Simulation summary

[PET-OMat-S (machine-learned potential)] Pt2Al3 (P-3m1), +2.4% uniaxial strain along [0001]: V/N = 16.5 A^3/atom
[MACE-MPA-0 (machine-learned potential)] Nb6Ta (I4/mmm), (001) plane strained biaxially by +2.4%: V/N = 18.7 A^3/atom
[r²SCAN] VTi2Zr (P4/mmm): V/N = 17.7 A^3/atom
[GGA-PBEsol] orthorhombic dichromium boride, uniaxially strained by +1.5% along [100]: V/N = 9.2 A^3/atom; vs measured: unstrained Cr2B (I4/mcm): volume 9.67 Å³/atom (diffraction)
[GGA-PBEsol] BiSn2Ag12As (I4/mmm): V/N = 18.2 A^3/atom
[r²SCAN] SnMgPb3Se5 (R3m): V/N = 27.3 A^3/atom
[DFT-LDA] MnSrCl4 (P2/m): V/N = 24.3 A^3/atom
[r²SCAN] Rh2YB2C (I4/mmm), at a pressure of 20 GPa: V/N = 11.3 A^3/atom
[GGA-PBEsol] Hg4CdSe3STe (C2221), (010) plane strained biaxially by +1%: V/N = 29.2 A^3/atom
[HSEsol+SOC] chalcopyrite zinc tin antimonide: V/N = 30.7 A^3/atom
[GGA-PBEsol] ZnCa2Sb2 (C2/m), (010) plane strained biaxially by -1%: V/N = 25.9 A^3/atom
[r²SCAN] Ta (Pm-3n): V/N = 18.5 A^3/atom; vs measured: Ta (P-421m): volume 18.41 Å³/atom (diffraction)
[HSE] Zn2HgSeTe2 (C222): V/N = 26.0 A^3/atom
[MACE-MPA-0 (machine-learned potential)] RuYbO3 (Pnma): V/N = 11.2 A^3/atom
[GGA-PBEsol] SnNaK2OF5 (I4mm): V/N = 15.7 A^3/atom
[r²SCAN] Au2Yb (P6/mmm): V/N = 21.3 A^3/atom; vs measured: Au2Yb (I4/mmm): volume 19.53 Å³/atom (diffraction)
[GGA-PBEsol] Hg3PbS2Se2 (Cmm2): V/N = 28.4 A^3/atom
[r²SCAN] VZr5C6 (C2/m), (001) plane strained biaxially by -0.75%: V/N = 12.3 A^3/atom
[PET-OMat-S (machine-learned potential)] NiV6P (P-3): V/N = 12.5 A^3/atom
[vdW-DF3-opt2] Hg2Mg3STe4 (R3m): V/N = 32.3 A^3/atom
[GGA-PBEsol] In3MgBa (I-4m2), at a pressure of 2 GPa: V/N = 27.1 A^3/atom
[PET-OMat-S (machine-learned potential)] InPd6Gd2 (P-3m1): V/N = 19.5 A^3/atom
[GGA-PBEsol] t-lanthanum orthovanadate, uniaxially strained by -1% along [100]: V/N = 14.9 A^3/atom; vs measured: unstrained LaVO4 (P21/c): volume 13.91 Å³/atom (diffraction)
[vdW-DF3-opt2] Ga2SrAs2 (R-3m): V/N = 24.6 A^3/atom
[r²SCAN+D3(BJ)] C28H14Cl2N4 (P-1): V/N = 10.6 A^3/atom; vs measured: volume 11.19 Å³/atom (274 K, diffraction)
[PET-OMat-S+D3(BJ) (machine-learned potential)] Ga3Se2S (P3m1), at 3 GPa: V/N = 21.7 A^3/atom
[HSE] PtNbGe (Pnma): V/N = 15.9 A^3/atom
[PET-MAD-S 1.6 (machine-learned potential)] IrCoV2Si2 (P-4m2), uniaxially strained by +1% along [110]: V/N = 14.4 A^3/atom
[GGA-PBEsol] Ca2NdRuO6 (Fm-3m) (remark: doubtful): V/N = 13.5 A^3/atom
[HSE] PtLa (P63/mmc): V/N = 26.6 A^3/atom
[MACE-MPA-0 (machine-learned potential)] HgCdSe2 (P4/mmm): V/N = 24.2 A^3/atom
[GGA-PBEsol] TaCsAs2O8 (C2/m): V/N = 18.0 A^3/atom